With hybrid DFT (HSE06), we obtain for CuNiO2 (C2/m) a cell volume per atom of 9.6 A^3/atom. With r²SCAN+rVV10, we obtain for CsCu3Se3 (Pm-3n) a cell volume per atom of 22.3 A^3/atom. With DFT (r2SCAN), we obtain for scheelite-type BaMoO$_{4}$ a cell volume per atom of 16.8 A^3/atom. In experiments on it, the volume is 16.67 Å³/atom (298 K, diffraction). Calculations on ScBe4C2N (P-3m1) with DFT (r2SCAN) yield a cell volume per atom of 8.4 A^3/atom. Calculations on LaF3 (R-3c) with DFT (r2SCAN) yield a cell volume per atom of 14.1 A^3/atom. In the lab, LaF3 (P-3c1) shows a volume of 13.80 Å³/atom (diffraction). Calculations on SrLu2ThO6 (Pmc21) with DFT (r2SCAN) yield a cell volume per atom of 14.5 A^3/atom. With DFT (r2SCAN), we obtain for Sr$_{4}$AgPSe$_{2}$ (Cmmm, No. 65) a cell volume per atom of 31.8 A^3/atom. With hybrid DFT (HSE06), we obtain for NaMg(SO4)F (C2/c) a cell volume per atom of 11.6 A^3/atom. Calculations on CaY$_{2}$S$_{4}$ (Pnma, No. 62) with r²SCANh yield a cell volume per atom of 23.7 A^3/atom. Calculations on LaOsTcO$_{6}$ (P312, No. 149) with r²SCAN+rVV10 yield a cell volume per atom of 13.6 A^3/atom. Calculations on CaAuZn (Pnma, No. 62) with DFT (r2SCAN) yield a cell volume per atom of 21.1 A^3/atom. Calculations on CaSiO2(OH)2 (Fdd2) with r²SCAN+rVV10 yield a cell volume per atom of 9.6 A^3/atom. Calculations on USi (Imma) (no spin) with DFT (r2SCAN) yield a cell volume per atom of 18.0 A^3/atom. Calculations on BiSeI (R3m, No. 160) with HSE06+D3 yield a cell volume per atom of 32.9 A^3/atom. In the lab, BiSeI (Pnma) shows a volume of 32.34 Å³/atom (293 K, diffraction). With r²SCAN+rVV10, we obtain for LiScO$_{2}$ (I4$_{1}$/amd, No. 141) a cell volume per atom of 10.0 A^3/atom. Calculations on stannite Cu2ZnSiTe4 (I-42m) with r²SCAN+rVV10 yield a cell volume per atom of 26.2 A^3/atom. With rev-vdW-DF2, we obtain for Ti$_{2}$Cl (P$\bar{3}$m1, No. 164) a cell volume per atom of 18.5 A^3/atom. Calculations on LiNiN (P$\bar{6}$m2, No. 187) with DFT-PBEsol yield a cell volume per atom of 12.4 A^3/atom. Calculations on Ag₂BaGeTe₄ (I222) with r²SCAN+rVV10 yield a cell volume per atom of 32.0 A^3/atom. Calculations on CaCr$_{2}$Te$_{4}$ (Imma, No. 74) with DFT (r2SCAN) yield a cell volume per atom of 28.6 A^3/atom. Calculations on ErYbVO$_{4}$ (P$\bar{4}$2$_{1}$m, No. 113) with r²SCAN+U yield a cell volume per atom of 12.3 A^3/atom. With r²SCAN+U, we obtain for Li6Ni13Si6O32 (C2/m) a cell volume per atom of 9.0 A^3/atom. Calculations on Y$_{2}$AuZn (P4/mmm, No. 123) (non-spin-polarized) with DFT (r2SCAN) yield a cell volume per atom of 22.8 A^3/atom. Calculations on NaTlTc$_{2}$O$_{8}$ (I$\bar{4}$, No. 82) with DFT (r2SCAN) yield a cell volume per atom of 16.0 A^3/atom.